compound & space group & system & theory & calculated largest spacing between adjacent energy levels near the Fermi level [eV] & calculated highest occupied to lowest unoccupied eigenvalue gap [eV] & experimental value \\
\hline
orthorhombic Sr$_2$SnO$_4$ & #64 & - & B1WC & 4.377 & 4.377 & optical gap = 4.6 eV (roughly, at an unstated temperature, by optical absorption) \\
monoclinic MgSn$_3$Zn$_2$O$_6$ & #8 & - & r²SCAN+D3(BJ)-ATM & 2.191 & 2.191 & - \\
MgCdZnO3 & C2/m & Y substituting for Mg, 1 in 6 & HSE06 hybrid DFT & 1.825 & 0.000 & - \\
rhombohedral In$_2$GaP$_3$ & #146 & - & HSE06 hybrid DFT & 1.527 & 1.527 & - \\